Simulation summary

Bi1.75Ir0.25Te3 (R-3m), random alloy; r²SCAN+rVV10; V/N 33.8 Å³/atom
Ba3Y2Cu2PtO10 (C2/m); DFT (r2SCAN); V/N 14.4 Å³/atom; vs measured: volume = 14.38 Å³/atom (diffraction)
CuTi2O2(PO4)2 (P21/c); DFT (r2SCAN); V/N 11.7 Å³/atom
Cu2ZnSiSe0.417S3.583 (Pmn21), random alloy; DFT (r2SCAN); V/N 18.2 Å³/atom
Ba2PdF6 (Cmce); DFT (r2SCAN); V/N 18.2 Å³/atom; vs measured: volume = 18.02 Å³/atom (diffraction)
Nb2GaC (niobium gallium carbide) (R3m); DFT (r2SCAN); V/N 14.4 Å³/atom
titanium vanadium carbide (Ti2VC2) (C2/m); DFT (r2SCAN); V/N 11.5 Å³/atom
Sc6SiTe5 (C2/m); DFT (r2SCAN); V/N 24.9 Å³/atom